Simulation summary

## Fe3Co3Ni2 (Pmmm)
PBEsol results
ΔH_f: -0.01 eV/atom

## IrPdGe (P63/mmc)
PBE results
remark: doubtful: it includes the strain energy of another functional's geometry
ΔH_f: -0.05 eV/atom

## hexagonal YHf2Zr (#187)
PET-MAD-S 1.6 (machine-learned potential) results
ΔH_f: 0.08 eV/atom

## monoclinic ZrTi2CrC4 (#12)
LDA results
remark: doubtful: it includes the strain energy of another functional's geometry
ΔH_f: -0.57 eV/atom

## monoclinic TiSn3S4Te4 (#12)
MACE-MPA-0 (machine-learned potential) results
ΔH_f: -0.43 eV/atom

## Zr5CoSb3 (P63/mcm)
PBE results
ΔH_f: -0.68 eV/atom

## α-SnO (#129)
rev-vdW-DF2 results
ΔH_f: -1.45 eV/atom
observed: formation enthalpy -285.8 kJ/mol (298 K, Barin thermochemical tables)

## trigonal AgCu2Al (#156)
PW91 results
ΔH_f: -0.08 eV/atom

## rhombohedral CuNbO3 (#167)
SevenNet-0+D3(BJ) (machine-learned potential) results
ΔH_f: -1.83 eV/atom

## tetragonal PbGeO2 (#129)
LDA results
ΔH_f: -1.21 eV/atom

## hexagonal TaSe2 (#194)
rev-vdW-DF2 results
remark: doubtful: it includes the strain energy of another functional's geometry
ΔH_f: -0.81 eV/atom

## rhombohedral BaFe2ZrO6 (#146)
PBEsol results
ΔH_f: -2.26 eV/atom